Computed values

Task: estimate the SCAN result for cubic CoPd in Pm-3m (remark: doubtful: it includes the strain energy of another functional's geometry).
Answer: formation energy per atom 0.0 eV per atom

Task: estimate the PET-MAD-S 1.6 (machine-learned potential) result for monoclinic VW2Ge3Si3 in Cm.
Answer: formation energy per atom -0.1 eV per atom

Task: estimate the r²SCAN result for monoclinic TiRuWN3 in Pm.
Answer: formation energy per atom -0.6 eV per atom

Q: What does rSCAN give for cubic Ti3AuC in Pm-3m?
A: The formation energy per atom is -0.7 eV per atom.

Task: estimate the PBEsol result for tetragonal Pb3Sc2O5F2 in I4/mmm.
Answer: formation energy per atom -2.4 eV per atom

Experimentally, Ta2O5 (phase not stated) has a formation enthalpy of -488.8 kcal/mol (298 K, combustion calorimetry).
Task: estimate the PBE result for orthorhombic tantalum(V) oxide in Pmm2 (remark: doubtful: it includes the strain energy of another functional's geometry).
Answer: formation energy per atom -2.8 eV per atom

Task: estimate the rev-vdW-DF2 result for monoclinic Ge4Sb3Br3 in P2_1/m.
Answer: formation energy per atom -0.2 eV per atom

In the lab, GeO2 (phase not stated) shows a formation enthalpy of -580 kJ/mol (298 K).
Q: What does LDA give for tetragonal germanium oxide in I4_1/amd?
A: The formation energy per atom is -1.9 eV per atom.

Q: What does MACE-MPA-0 (machine-learned potential) give for tetragonal LiAsZr2O6 in P4/mmm?
A: The formation energy per atom is -2.2 eV per atom.

Q: What does PBE give for NbSiO4 in Cmmm?
A: The formation energy per atom is -2.5 eV per atom.

Task: estimate the MACE-MPA-0 (machine-learned potential) result for trigonal AlB5N4Sb2 in P3m1 (remark: doubtful: it includes the strain energy of another functional's geometry).
Answer: formation energy per atom 0.3 eV per atom

When RbCdBr3 (Pnma) is measured, the formation enthalpy is -1.507 eV per atom (by solution calorimetry).
Q: What does WC give for hexagonal rubidium cadmium tribromide in P6_3mc (remark: doubtful: it includes the strain energy of another functional's geometry)?
A: The formation energy per atom is -1.3 eV per atom.

Q: What does LDA give for monoclinic Ga2NAs in Pm (remark: doubtful: it includes the strain energy of another functional's geometry)?
A: The formation energy per atom is -0.2 eV per atom.

Task: estimate the PBEsol result for rhombohedral Li2AuPtCd4 in R3m.
Answer: formation energy per atom -0.3 eV per atom

Task: estimate the PBE result for Fe2Ta4S5Se5 in Cm (spins ferromagnetic) (remark: doubtful: it includes the strain energy of another functional's geometry).
Answer: formation energy per atom -0.8 eV per atom

Task: estimate the LDA result for Y4P2Se3 in P-6m2.
Answer: formation energy per atom -1.4 eV per atom

Q: What does r²SCAN give for orthorhombic ZrTaGe2 in Immm (remark: doubtful: it includes the strain energy of another functional's geometry)?
A: The formation energy per atom is -0.3 eV per atom.

Task: estimate the PET-MAD-S 1.6 (machine-learned potential) result for orthorhombic In2GaTe3 in Immm.
Answer: formation energy per atom -0.3 eV per atom

Q: What does PBEsol give for K2AuNbO4 in P-6m2?
A: The formation energy per atom is -1.6 eV per atom.

Q: What does vdW-DF-cx give for orthorhombic Zr3Ta3In4 in Amm2 (remark: doubtful: it includes the strain energy of another functional's geometry)?
A: The formation energy per atom is 0.2 eV per atom.

Q: What does PET-OMAD-S (machine-learned potential) give for NbTaC2 in R3m?
A: The formation energy per atom is 0.0 eV per atom.

Q: What does r²SCAN give for zinc-blende SiGe in F-43m (remark: doubtful: it includes the strain energy of another functional's geometry)?
A: The formation energy per atom is 0.0 eV per atom.

Task: estimate the PBE result for trigonal Tl2LiFeF6 in P-3m1.
Answer: formation energy per atom -2.2 eV per atom

Q: What does MACE-MPA-0 (machine-learned potential) give for hexagonal VNbC2 in P-6m2?
A: The formation energy per atom is -0.3 eV per atom.

Task: estimate the RPBE result for orthorhombic TiPtSi4 in Amm2 (remark: doubtful: it includes the strain energy of another functional's geometry).
Answer: formation energy per atom -0.2 eV per atom

Task: estimate the PET-OMat-S (machine-learned potential) result for rhombohedral Sc2GaAlN4 in R3m.
Answer: formation energy per atom -1.3 eV per atom

As measured, SnO2 (cassiterite, P42/mnm) has a formation enthalpy of -581 kJ/mol (298 K).
Task: estimate the PBE+D3(BJ) result for hexagonal stannic oxide in P6_222.
Answer: formation energy per atom -1.1 eV per atom

Task: estimate the SevenNet-l3i5 (machine-learned potential) result for monoclinic Ba2Sb2O5 in P2_1/c.
Answer: formation energy per atom -2.1 eV per atom

Task: estimate the PET-OMat-S (machine-learned potential) result for monoclinic Ge2ScSbTe5 in Cm.
Answer: formation energy per atom -0.4 eV per atom

Task: estimate the r2SCAN+D3(BJ)-ATM result for tetragonal ordered Ge0.5Si0.5O2 in P-42_1m.
Answer: formation energy per atom -2.4 eV per atom

Q: What does r²SCAN give for cubic CoFe in Pm-3m?
A: The formation energy per atom is -0.2 eV per atom.

Task: estimate the PBE result for hexagonal SnGe2 in P-6m2.
Answer: formation energy per atom 0.1 eV per atom